{"compound": "hexagonal SnGe", "space_group": "P63mc", "method": "DFT (r2SCAN)", "V/N [Å³/atom]": 28.7}
{"compound": "orthorhombic BAl2As2Sb", "space_group": "Imm2", "method": "MACE-MPA-0 (machine-learned potential)", "V/N [Å³/atom]": 21.7}
{"compound": "Zr2CN", "space_group": "P4/mmm", "method": "PET-OMAD-S (machine-learned potential)", "V/N [Å³/atom]": 12.2}
{"compound": "orthorhombic In2NAs", "space_group": "Pmn21", "method": "DFT (r2SCAN)", "V/N [Å³/atom]": 21.1}
{"compound": "Si4Ge3C", "space_group": "P-43m", "method": "GFN1-xTB (tight binding)", "V/N [Å³/atom]": 19.5}
{"compound": "monoclinic In2Hf2O7", "space_group": "C2/m", "method": "MACE-MPA-0+D3(BJ) (machine-learned potential)", "V/N [Å³/atom]": 15.3}
{"compound": "Cs2KRbS6", "space_group": "Cm", "method": "DFT (r2SCAN)", "V/N [Å³/atom]": 31.9}
{"compound": "CoIrGa6", "space_group": "Pmn21", "method": "SCAN", "V/N [Å³/atom]": 16.1}
{"compound": "orthorhombic Mg2ZnHgSTe3", "space_group": "Pmm2", "method": "PBEsol+U", "V/N [Å³/atom]": 29.4}
{"compound": "monoclinic Pd3Sb2Se2", "space_group": "C2/m", "method": "PET-OMAD-S (machine-learned potential)", "V/N [Å³/atom]": 20.1}
{"compound": "orthorhombic YNiC2", "space_group": "Amm2", "method": "MACE-MPA-0 (machine-learned potential)", "V/N [Å³/atom]": 12.4}
{"compound": "rhombohedral GeLuScTiO6", "space_group": "R3", "method": "MACE-MPA-0 (machine-learned potential)", "V/N [Å³/atom]": 12.7}
{"compound": "rhombohedral Sb2SeTe2", "space_group": "R3m", "measured": "Sb2SeTe2 (R-3m): volume 30.32 Å³/atom (302 K, diffraction)", "method": "DFT (LDA)", "V/N [Å³/atom]": 28.7}
{"compound": "Zr3SiO8", "space_group": "P-43m", "method": "DFT-PBEsol", "V/N [Å³/atom]": 10.5}
{"compound": "Hf3NbN4", "space_group": "Pm-3m", "method": "RPBE", "V/N [Å³/atom]": 11.7}
{"compound": "monoclinic Hg3ZnSe2Te2", "space_group": "Pm", "method": "PET-MAD-S 1.6 (machine-learned potential)", "V/N [Å³/atom]": 30.7}